First-principles data

- Bi7Mo7O30 (space group R3, #146): r2SCAN+U (remark: the magnetic order is undecided) largest atomic moment 1.74 μB, magnetisation 0.06 T, lead of parallel spins over the best other order 0.0 meV per magnetic atom
- TlAgTe (301) surface (space group Pnma, #62): r2SCAN+rVV10 (remark: perhaps lowered by a distortion) surface energy 0.42 J/m²
- Tl2Ta4O11 (311) surface (space group C2/c, #15): r2SCAN surface energy 0.85 J/m²
- In3GaO6 (space group Ia-3), (111) surface: r2SCAN surface energy 0.96 J/m²
- Ho3N2 (space group P-3m1, #164): r2SCAN+D4 shear modulus 60 GPa, Young's modulus 152 GPa
- Sr3C6F5 (space group P-6m2, #187): r2SCAN least plasma energy over polarisations 0.10 eV, ratio of the second-greatest to the greatest of the three principal plasma energies 1, share of sunlight that a flat surface absorbs 51 %, transmittance of daylight through a film 10 nm thick 99 %, plasmonic quality −ε1/ε2 at 633 nm 0.22, reflectance at 633 nm 60 %
- RhSbAs (100) surface (space group P21/c, #14): r2SCAN work function 4.86 eV
- ZnBeSi2N4 (space group I-4, #82): HSE06 formation energy -1.04 eV per atom
- GaP (space group P63mc): r2SCAN volume 20.2 Å³ per atom; vs lab value: GaP (F-43m): volume = 20.24 Å³/atom (diffraction)
- ScAsS3 (space group P21/m): r2SCAN+rVV10 calculated least direct gap 0.97 eV
- Nb13Ge3 (321) surface (space group Fm-3, #202): r2SCAN surface energy 2.39 J/m²
- PbYMn2Te8 (space group P4mm), wavelength: 633, thickness: 10: r2SCAN+rVV10 least plasma energy over polarisations 0.20 eV, ratio of the second-greatest to the greatest of the three principal plasma energies 1, width of the clear window above the lowest plasmon 0.00 eV, reflectance at 633 nm 39 %, plasmonic quality −ε1/ε2 at 633 nm 0.00, lightness L* 59
- ZnPtO2 (space group P42/mmc, #131): HSE06 calculated band gap 1.78 eV
- CsBaGaSnTe4 (space group P21/c): r2SCAN+rVV10 volume 39.1 Å³ per atom
- K3WN3 (space group C2/m, #12): r2SCAN calculated band gap 1.37 eV
- NaSr2Y2AsS4 (space group C2/m, #12): r2SCAN volume 25.1 Å³ per atom